With GGA-PBEsol, we obtain for Ni9Fe2Mn in P-3m1 (+1.5% equibiaxial strain in (0001), other strain components zero) a N(E) within ~0.4 eV of EF of 0.849 states/eV per atom, a degree of spin polarisation around EF of -37.86 %, a max. atomic spin moment ms of 3.239 μ_B, a total energy per atom referenced to zero strain of 7.581 meV per atom and a half-trace of the in-plane stress tensor (compression negative) of 7.192 GPa.
Calculations on AlInO3 in R3c (-2% equibiaxial strain in (0001)) with GGA-PBEsol yield a reciprocal of the direction-averaged inverse hole effective mass of 1.977 m0, a total energy per atom referenced to zero strain of 12.70 meV per atom and a half-trace of the in-plane stress tensor (compression negative) of -9.871 GPa.
Calculations on GeSi5 in Pm (under +2.4% shear between [010] and [001]) with GGA-PBEsol yield a total energy per atom referenced to zero strain of 2.017 meV per atom and a shearing stress of 1.304 GPa.
With GGA-PBE, we obtain for CoNiGeSi in P21/m (+1.5% uniaxial strain along [001]) a volume of 13 A^3/atom.
With PET-OMat-S (machine-learned potential), we obtain for BCT-ZnO a volume of 13 A^3/atom. Experimentally, ZnO (P63mc) has a volume of 11.90 Å³/atom (293 K, diffraction).
With CHGNet 0.3.0 (machine-learned potential), we obtain for VTa2NbO8 in Cmmm (-3% biaxial strain in the (010) plane) a volume of 12 A^3/atom.
Calculations on TaHfCSi in R3m with MACE-MPA-0 (machine-learned potential) yield a volume of 15 A^3/atom.
Calculations on PtNa2O6 in R-3 (under 1.5 GPa pressure) with HSE06@PBE yield a calculated bandgap energy of 2.9 eV.